Co₆Fe₅In (Immm), -1.6% biaxial strain in the (001) plane / DFT-PBEsol / largest Fe–ligand distance in the first coordination shell: 2.836 angstrom / out-of-plane strain ε⊥ for the (001) orientation: 1.187 %
CS₁₄ (R3̄m), at 6 GPa / r²SCAN+D3(BJ) / lowest q = 0 optical phonon frequency ν_opt (minus sign if imaginary): 36.32 cm^-1
HgNa₆Sn₂ (C2/m) / MACE-MPA-0 (machine-learned potential) (remark: doubtful: it relaxed to a cell whose proportions differ from the given one's by over 8%) / bulk modulus B0: 20 GPa
Ni₂O₄Si spinel, +3% biaxial strain in the (001) plane / MACE-MPA-0 (machine-learned potential) / atomic volume: 10.0 Å3/atom [experiment: unstrained Ni2O4Si (Fd-3m): volume = 9.30 Å³/atom (293 K, diffraction)]
CGa₂Mn₆ (Fm3̄m) / DFT-PBEsol / atomic volume: 11.3 Å3/atom
corundum-type In2O3 (R-3c), +2.25% shear strain between [0001] and [1-100] / PBEsol+D3 / calculated Eg^dir: 1.184 eV [experiment: unstrained In2O3 (cubic, Ia-3): band gap = 2.8 eV]
AuCu₃Pd (C2/c), +4.5% shear strain between [010] and [100] / DFT-PBEsol / density of electronic states g(E) within roughly 0.2 eV on either side of the Fermi level: 0.311 states/eV per atom / strain energy Es: 6.132 meV atom⁻¹ / shearing stress: 3.297 GPa
AgAu₃Cr₂Pd₂ (Fmmm) / DFT-PBEsol / speed of sound (longitudinal, polycrystalline): 4.183 km s⁻¹ / vt (polycrystal): 2.014 km s⁻¹ / Debye temperature derived from elastic moduli: 269.8 K
MgSSeZn (R3m) / DFT-HSE06 / calculated electronic band gap: 2.80 eV
CGe₅PbSi₄Sn (R3) / PET-MAD-S 1.6 (machine-learned potential) / atomic volume: 21.4 Å3/atom
F₆HgPb (P3̄) / DFT-PBEsol / volumetric mass density: 5.504 g/cm³ / mean nearest-neighbour distance: 2.114 angstrom / unit-cell edge length a: 5.993 angstrom / unit-cell edge length c: 15.18 angstrom / average Hg-site bond length (6 nearest neighbors): 2.176 angstrom
K3Rb2AuO2Te (P-4m2) / DFT-r2SCAN (remark: doubtful) / hole effective mass (harmonic mean over directions): 2.091 m₀